With r2SCAN+U, we obtain for monoclinic Fe<sub>8</sub>Si<sub>3</sub>O<sub>16</sub> [Cm, monoclinic] a largest atomic moment of 3.92 μB, a magnetisation of 0.00 T and a lead of parallel spins over the best other order of -87 meV per magnetic atom.
Calculations on tetragonal VLi<sub>2</sub>Sb [I4/mmm, tetragonal] with GGA-PBE yield a magnetic moment of 0.00 μB/atom.
Calculations on tetragonal AuLi<sub>3</sub>O<sub>3</sub> [P4<sub>2</sub>/mnm, tetragonal] with r2SCAN+rVV10 yield a volume of 10.4 Å³/atom. Experiment gives it a volume of 10.60 Å³/atom (diffraction).
Calculations on orthorhombic BiNiMg [Pnma, orthorhombic] with r²SCAN yield a density of 8.14 g/cm³, an energy above competing phases of 111 meV/atom, a cohesive energy of 2.98 eV/atom and a states at Fermi level of 0.48 per eV per atom.
Calculations on orthorhombic RhEu<sub>2</sub>Si<sub>3</sub> [C222<sub>1</sub>, orthorhombic] with r²SCAN yield a magnetic moment of 0.00 μB/atom.
Calculations on monoclinic Zn<sub>2</sub>BaLi<sub>2</sub>O<sub>4</sub> [C2/m, monoclinic] with r²SCAN yield a volume of 12.0 Å³/atom.
With r2SCAN+D4, we obtain for orthorhombic C<sub>7</sub>H<sub>4</sub>NCl [Pmm2, orthorhombic] a calculated band gap of 2.80 eV.
With r2SCANh, we obtain for hexagonal PtRaO<sub>3</sub> [P6<sub>3</sub>mc, hexagonal] a calculated least direct gap of 3.40 eV and a density of 9.57 g/cm³.
Calculations on tetragonal AgLiI<sub>2</sub> [P4/nmm, tetragonal] with HSE yield a calculated band gap of 2.54 eV.
Calculations on GdMg6 [R-3m] with GGA-PBE yield a density of 2.94 g/cm³, an energy above competing phases of 36 meV/atom, a cohesive energy of 1.83 eV/atom and a states at Fermi level of 0.66 per eV per atom.
With r²SCAN, we obtain for tetragonal Co<sub>2</sub>La<sub>9</sub>N<sub>9</sub> [I4/mmm, tetragonal] a largest atomic moment of 1.38 μB, a magnetisation of 0.00 T, a size of the spin polarisation at Fermi level of 0.0 % and a lead of parallel spins over the best other order of -33 meV per magnetic atom.
With r²SCAN, we obtain for monoclinic CuLiRb<sub>4</sub>O<sub>4</sub> [C2/m, monoclinic] a formation energy of -1.19 eV/atom.
Calculations on orthorhombic AuLaO<sub>3</sub> [Pbcm, orthorhombic] with GGA-PBE yield a density of 8.24 g/cm³, an energy above competing phases of -74 meV/atom and a cohesive energy of 5.23 eV/atom.
Calculations on rhombohedral PbCN<sub>2</sub> [R3, rhombohedral] with HSE yield a calculated band gap of 2.49 eV.
With HSE, we obtain for orthorhombic CrRbH<sub>2</sub>O [Ama2, orthorhombic] a calculated band gap of 3.14 eV.
With GGA-PBE, we obtain for hexagonal Mn<sub>3</sub>Si [P6<sub>3</sub>/mmc, hexagonal] a density of 6.99 g/cm³, an energy above competing phases of 62 meV/atom, a cohesive energy of 4.31 eV/atom and a states at Fermi level of 0.79 per eV per atom. In the lab, Mn3Si (cubic, Fm-3m) shows a density of 6.6 g/cm³.